Task: estimate the HSE06 result for Sr4SbPBr2 [P2/m, #10].
Answer: calculated minimum direct band gap 1.59 eV, calculated energy gap including spin-orbit interaction 1.53 eV and calculated E_g^dir (with SOC) 1.53 eV

Q: What does r2SCAN give for Cu2AuGeS4 [I-42m, #121]?
A: The compression modulus is 83 GPa.

When Pb2Nb2O3(SeO3)4 (monoclinic) is measured, the density is 5.403 g/cm³ (calculated from X-ray cell).
Task: estimate the r2SCAN result for Pb2Nb2O3(SeO3)4 [C2/c, #15].
Answer: energy above the hull (EAH) 0.0 meV/atom, cohesive energy 4.68 eV per atom, density 5.30 g/cm3 and formation energy E_f calculated with spin–orbit coupling (SOC) -1.550 eV per atom

Q: What does r2SCAN give for CrMnB2 [Amm2, #38] (remark: metallic, and in good metals electrons carry most of the heat)?
A: The Pugh ratio (K/G) is 1.21, the longitudinal speed of sound is 9.24 km s⁻¹, the sound velocity v_T (shear mode) is 5.80 km s⁻¹, the average elastic wave velocity v_m is 6.38 km s⁻¹, the Debye temperature T_D is 936 K and the minimum lattice thermal conductivity is 2.8 W/(m·K).

Task: estimate the r2SCAN result for ordered FeAs1.5P0.5 [Pm, #6].
Answer: average Bader charge of Fe 0.32 e, average Bader charge of As -0.12 e and average Bader charge of P -0.26 e

Task: estimate the r²SCAN+SOC result for TiAuAl [F-43m, #216].
Answer: r2SCAN band gap with spin-orbit coupling 0.76 eV

Q: What does GW (G₀W₀@r²SCAN) give for Ca3Ga3SbSi2O14 [P321, #150]?
A: The calculated electronic band gap is 6.6 eV.

Q: What does r2SCAN give for Ba2Rh5Sb4 [Fmmm, #69]?
A: The avg. Bader vol. (Ba) is 26.6 Å3, the avg. Bader vol. (Rh) is 21.8 Å3 and the avg. Bader vol. (Sb) is 23.4 Å3.

Q: What does r²SCAN+rVV10 give for BaYMnSe4 [P-1]?
A: The mean energy of the filled selenium 4p states measured from the valence band edge is -2.34 eV.

Task: estimate the r²SCAN+rVV10 result for RbSbBr6 [C2/c].
Answer: mean energy of the filled bromine 4p states measured from the valence band edge -1.42 eV

Task: estimate the r²SCAN+rVV10 result for BiAl2Se4 [P4/nnc, #126].
Answer: single-crystal elastic constant C11 51.8 GPa, single-crystal elastic constant C12 2.7 GPa, single-crystal elastic constant C13 11.9 GPa, single-crystal elastic constant C33 90.4 GPa, single-crystal elastic constant C44 20.2 GPa and single-crystal elastic constant C66 14.2 GPa

Measurements on C5H12ClNO (P21/c) find a volume of 9.05 Å³/atom (173 K, diffraction).
Task: estimate the r²SCAN+rVV10 result for C5H12ClNO [P21/c].
Answer: volume 8 Å^3/atom

Task: estimate the r²SCAN+rVV10 result for LiPbI3 [P21/m].
Answer: electron density-of-states effective mass 0.75 m_e, effective conduction band density of states (300 K) 1.6e+19 cm^-3, energy difference between the first and second conduction bands 0.10 eV, hole effective mass m_p* 1.4 m_e, density-of-states mass m_d* for holes 3.8 m_e and valence-band effective DOS at 300 K 1.9e+20 cm^-3

Q: What does r2SCAN give for Ba3Rh7P2 [R-3m, #166]?
A: The free-carrier plasma energy without interband screening is 3.07 eV, the smallest eigenvalue of the unscreened plasma frequency tensor is 2.86 eV, the position of the lowest plasmon resonance is 15.31 eV, the fraction of incident sunlight absorbed by an opaque specimen is 45 %, the T_vis of a 10 nm film is 28 % and the energy width ΔE of the hyperbolic window is 0.00 eV.

Task: estimate the r²SCAN+rVV10 result for RbHgRhCl6 [P312, #149].
Answer: d_NN(Rh–Cl) 2.34 Å, d_NN(Hg–Cl) 2.68 Å and d_NN(Rb–Cl) 3.22 Å

Q: What does r2SCAN give for Y12Fe2In3 [I4/mmm]?
A: The distance between nearest iron atoms is 2.34 Å, the d_NN(Y–Fe) is 2.91 Å and the d_NN(Y–In) is 3.17 Å.